DFT results

[MS2] Ca2AuP (R3m) (remark: doubtful: it includes the strain energy of another functional's geometry): ΔE_f = -0.82 eV atom⁻¹
[rVV10] SbN₉ (R-3), P = 2 GPa (remark: without LO-TO splitting): top zone-centre optical mode = 2116 cm⁻¹
[rVV10] ReNbSe₂Te₂ (P3m1): spin polarization P close to the Fermi level = 4.88 %
[LDA] Co₃Ru₃NbTa (P4mm): ΔE_f = -0.18 eV atom⁻¹
[HSE06] Zn₃BeO₄ (I-42m): calculated direct gap E_g,dir = 3.364 eV
[HSE06] Pt₂YCa (P4/mmm): average DOS within approximately ±0.2 eV of the Fermi level = 0.412 states/eV per atom, mean Fermi speed = 6.689 10⁵ m/s, VRH shear modulus G = 35.98 GPa, Young's modulus E in the Hill approximation = 93.86 GPa, second-order elastic constant C11 = 130.1 GPa, second-order elastic constant C12 = 60.90 GPa
[LDA] TiVMo2O6 (R3), +3.6% biaxial strain in the (0001) plane, other dimensions held (remark: doubtful): average DOS within approximately ±0.2 eV of the Fermi level = 0.640 states/eV per atom, spin polarization P close to the Fermi level = -36.68 %, maximum atom-resolved spin moment = 1.245 Bohr magnetons
[r²SCAN+D3(BJ)-ATM] La₃AsO₆ (R-3): ΔE_f = -2.96 eV atom⁻¹
[r²SCAN+D3(BJ)] Mg2V2IBr7 (Cm) (remark: not the ground state): maximum atom-resolved spin moment = 2.699 Bohr magnetons
[rev-vdW-DF2] PbBaI (R-3m), +3% axial strain in the [11-20] direction: mean atomic volume = 45.7 Å3/atom
[r2SCAN] orthorhombic NiSi (Pnma), -2% axial strain in the [001] direction: first-shell Ni bond distance (max.) = 2.651 Å, average lateral strain = 0.616 %
[r2SCAN] gamma-AlTi: mean atomic volume = 16.1 Å3/atom
[SevenNet-l3i5 (machine-learned potential)] LaLiSe₂ (R-3m): VRH shear modulus G = 11.48 GPa, Young's modulus E in the Hill approximation = 30.93 GPa, second-order elastic constant C11 = 67.45 GPa, second-order elastic constant C12 = 31.51 GPa, second-order elastic constant C13 = 21.42 GPa, second-order elastic constant C33 = 38.02 GPa
[r2SCAN] ordered In₀.₆Ga₀.₂Al₀.₂P (Cm): softest optical mode frequency at q = 0 (negative if unstable) = 62.02 cm⁻¹
[HSE06] Rb₂TeSOF₄ (Cm): calculated E_g = 3.48 eV
[HSE06] Sn₃Al₃Sr₂BaH₃ (R3): calculated E_g = 1.02 eV
[CHGNet 0.3.0+D3(BJ) (machine-learned potential)] SO₂ (P2₁), P = 1.5 GPa (remark: doubtful: it relaxed to a cell whose proportions differ from the given one's by over 8%): mean atomic volume = 14.5 Å3/atom; vs experiment: SO2 (Aea2) at ambient pressure: volume 18.45 Å³/atom (143 K, diffraction)
[optB88-vdW] PdTe₂ (Pnnm), in the NiTe₂ lattice: softest optical mode frequency at q = 0 (negative if unstable) = 18.99 cm⁻¹
[r2SCAN] Pt₂Ru₄MoTa (I4/mmm) (remark: without LO-TO splitting): top zone-centre optical mode = 248 cm⁻¹
[r2SCAN] LaCsTe₂ (P6₃/mmc): electron effective mass = 0.58 m₀
[HSE06] GaPS2Se2 (C2), on the lattice of InPS2Se2: calculated E_g = 3.06 eV
[GAM] InGa3P3Sb (R3m), +1% biaxial strain in the (0001) plane (remark: without LO-TO splitting): top zone-centre optical mode = 346 cm⁻¹
[r2SCAN] MnHg3Se4 (P-42m): mean atomic volume = 28.3 Å3/atom
[PBEsol] ScK₂RbCl₆ (R-3): static dielectric constant ε_0 = 6.1
[r2SCAN] Cu₂Cd₂Ca₃As₄ (P-3m1), ε_biax = -0.75% in the (11-20) plane: calculated E_g = 0.52 eV
[r2SCAN] SnCu₅ (R32): mean atomic volume = 13.1 Å3/atom
[HISS] Al₆Cu₂PtRu₃ (I4mm): calculated E_g = 0.00 eV
[r2SCAN] SrCa2Ga4 (Immm), +3.6% biaxial strain in the (001) plane, other dimensions held: softest optical mode frequency at q = 0 (negative if unstable) = 65.22 cm⁻¹
[r²SCAN+D4+SOC] ordered Cs₀.₅Rb₀.₅CdP (P4mm), ε_biax = +0.8% in the (001) plane: mean atomic volume = 28.8 Å3/atom
[LDA] InAl3N2As2 (Cm): average DOS within approximately ±0.2 eV of the Fermi level = 0.116 states/eV per atom
[HSE06] AgSrGe₃ (I4mm): average DOS within approximately ±0.2 eV of the Fermi level = 0.220 states/eV per atom
[SevenNet-0 (machine-learned potential)] ErOF (P4/nmm): mean atomic volume = 11.6 Å3/atom